HfTe2O6 (C2/m, no. 12) | DFT-r2SCAN | calculated band gap E_g: 3.29 eV
LiBiTe2 (lithium bismuth telluride) (R-3m, no. 166) | DFT-HSE06 | calculated band gap E_g: 1.59 eV
KZnAlS3 (potassium zinc aluminum sulfide) (Cc, no. 9) | TASK | calculated band gap E_g: 4.73 eV
ordered CdGe0.75Si0.25As2 (P-4, no. 81) | DFT-HSE06 | calculated band gap E_g: 0.75 eV
hexaindium heptasulfide (In6S7) (Pmmn, no. 59) | DFT-HSE06 | calculated band gap E_g: 2.14 eV; vs measured: In6S7 (P21/m): band gap 0.64 eV (single crystal, electrical conductivity and Hall coefficient against temperature)
YMoB4 (yttrium molybdenum boride) (Pbam, no. 55) | DFT-HSE06 | calculated band gap E_g: 0.52 eV; vs measured: band gap 0.28 eV (resistivity vs temperature)
GaSnNbO6 (gallium tin niobium oxide) (I-4, no. 82) | DFT-r2SCAN | calculated band gap E_g: 2.86 eV
Lu2Cu6ScIn3O12 (P-31m) | r2SCANh | calculated band gap E_g: 1.80 eV
Na2MgGeTe4 (I-4) | DFT-HSE06 | calculated band gap E_g: 1.83 eV
KAcTe2 (Fd-3m) | DFT-HSE06 | calculated band gap E_g: 2.41 eV
YTa2NbO6 (yttrium tantalum niobium oxide) (Cm, no. 8) | DFT-r2SCAN | calculated band gap E_g: 0.25 eV
BaS8 (C2/c) | DFT-HSE06 | calculated band gap E_g: 2.56 eV